{"compound": "cadmium zinc oxide CdZn2O3", "space_group": "P3m1, No. 156", "system": "point defect V_{O}⁰ (site 4 of 6), 36-atom cell", "method": "HSE06@PBE", "computed maximum gap around the Fermi energy [eV]": 1.234, "computed energy gap between occupied and unoccupied states [eV]": 1.234}
{"compound": "matlockite-type BaFI", "space_group": "P4/nmm, No. 129", "method": "PBE", "volume [Å3/atom]": 30.1, "experimental value": "volume = 28.74 Å³/atom (diffraction)"}